Q: What does GFN1-xTB (tight binding) give for O₂Ti (space group P3₂21, No. 154)?
A: The effective mass of electrons is 2.01 m_0.
In the lab, O2Ti (anatase, I41/amd) shows an electron mass of 1 m_e (single crystal).

Q: What does PBEsol give for O₆SnSr₂Zr (space group Fm3̄m, No. 225)?
A: The effective mass of electrons is 0.37 m_0.

Task: estimate the LDA result for CdCs₂O₆SSe (space group R3m, No. 160).
Answer: effective mass of electrons 0.61 m_0

Task: estimate the PBEsol result for Ga₂MgS₂Se₂ (space group C2, No. 5).
Answer: effective mass of electrons 0.21 m_0

Q: What does PBEsol give for Al₄N₅Y (space group I4/m, No. 87)?
A: The effective mass of electrons is 0.40 m_0.

Q: What does r2SCAN give for BaCaZr2O6 (space group P4/mmm)?
A: The effective mass of electrons is 0.52 m_0.

Q: What does PBE give for LiNbO₃ (space group C2/m, No. 12) (remark: doubtful)?
A: The effective mass of electrons is 1.46 m_0.

Q: What does optB86b-vdW give for MgO₃Zn₂ (space group P3m1, No. 156) (in the CdZn₂O₃ lattice)?
A: The effective mass of electrons is 0.20 m_0.

Q: What does PBE give for KLaO₃Pd (space group C2/m, No. 12) ((010) biaxial strain, ε = -0.8%) (remark: doubtful)?
A: The effective mass of electrons is 0.45 m_0.

Task: estimate the PBEsol result for GaN₃Y₂ (space group P3m1, No. 156).
Answer: effective mass of electrons 0.20 m_0

Task: estimate the SCAN result for LaTeCl (space group P4/nmm) (-2.4% uniaxial strain along [110]).
Answer: effective mass of electrons 0.42 m_0

Q: What does vdW-DF-cx give for MgZn4S3Se2 (space group R3m) (-2.4% biaxial strain in the (0001) plane)?
A: The effective mass of electrons is 0.15 m_0.

Q: What does r2SCAN give for ordered In₀.₅Ga₀.₅P (space group P4̄m2, No. 115) (in the InAlP₂ lattice)?
A: The effective mass of electrons is 0.11 m_0.
Measurements on In0.5Ga0.5P (alloy, F-43m) find an electron mass of 0.092 m_e (film, optically detected cyclotron resonance).

Task: estimate the LAK result for ordered Sn₀.₂₅Si₀.₇₅O₂ (space group P4̄m2, No. 115).
Answer: effective mass of electrons 0.69 m_0

Task: estimate the rev-vdW-DF2 result for chalcopyrite AgAlTe₂ ((001) biaxial strain, ε = +1.6%).
Answer: effective mass of electrons 0.10 m_0

Q: What does r2SCAN+D3(BJ) give for CsSrBr3 (space group Pnma) (+3% biaxial strain in the (001) plane)?
A: The effective mass of electrons is 0.37 m_0.

Q: What does GLLB-SC give for ordered LiTa₀.₅Nb₀.₅O₃ (space group R3, No. 146) (-1% [0001] uniaxial strain) (remark: doubtful)?
A: The effective mass of electrons is 1.61 m_0.

Q: What does PW91 give for GeSi2O6 (space group C222) (at 3 GPa)?
A: The effective mass of electrons is 0.56 m_0.

Task: estimate the r2SCAN+D3(BJ) result for γ-GaSe (space group R3m) (-1.2% biaxial strain in the (0001) plane) (remark: doubtful).
Answer: effective mass of electrons 0.33 m_0
When unstrained GaSe (phase not stated) is measured, the electron mass is 1.6 m_e (along c, indirect-gap conduction band minimum).

Task: estimate the revPBE result for HSeY (space group P6̄m2, No. 187) ((0001) biaxial strain, ε = +0.5%).
Answer: effective mass of electrons 0.28 m_0

Task: estimate the r2SCAN+rVV10 result for In₃SSeTe (space group Cm, No. 8).
Answer: effective mass of electrons 0.14 m_0

Q: What does GLLB-SC give for BiCuS₂ (space group Pnma, No. 62)?
A: The effective mass of electrons is 0.45 m_0.

Task: estimate the PBEsol+U result for rutile NiF2 (space group P42/mnm) (+1.6% biaxial strain in the (001) plane).
Answer: effective mass of electrons 1.98 m_0

Q: What does LAK give for In2BN3 (space group P3m1)?
A: The effective mass of electrons is 0.11 m_0.

Task: estimate the PBEsol result for ordered Sn₀.₅Ge₂.₅N₄ (space group R3̄m, No. 166) ((112̄0)-plane biaxial strain: -2.4%, cell clamped out of plane).
Answer: effective mass of electrons 0.31 m_0

Q: What does PBE give for ordered Ba₀.₅Sr₀.₅Hf₀.₅Ti₀.₅O₃ (space group Pmmm, No. 47) (-0.75% [001] uniaxial strain) (remark: doubtful: the result may have an error that comes from the set-up or the analysis)?
A: The effective mass of electrons is 0.69 m_0.

Task: estimate the PBEsol result for GaAlN2 (space group P3m1) (+4.5% biaxial strain in the (0001) plane).
Answer: effective mass of electrons 0.21 m_0

Task: estimate the PBEsol result for MgCd2ZnO4 (space group Pm) (-0.8% biaxial strain in the (100) plane).
Answer: effective mass of electrons 0.13 m_0

Task: estimate the r2SCAN result for Be3CdO4 (space group I-42m) (on the lattice of Be3MgO4).
Answer: effective mass of electrons 0.42 m_0

Q: What does PBEsol give for spinel In₂O₄Zn (space group Fd3̄m, No. 227) (+2% strain along the [110] axis, no transverse cell relaxation)?
A: The effective mass of electrons is 0.17 m_0.

Task: estimate the PBE+D3 result for Ga4TeSe2S (space group P3m1).
Answer: effective mass of electrons 0.11 m_0

Q: What does GLLB-SC give for O₆Sn₅Zn (space group Pmm2, No. 25) (+1% [010] uniaxial strain)?
A: The effective mass of electrons is 0.42 m_0.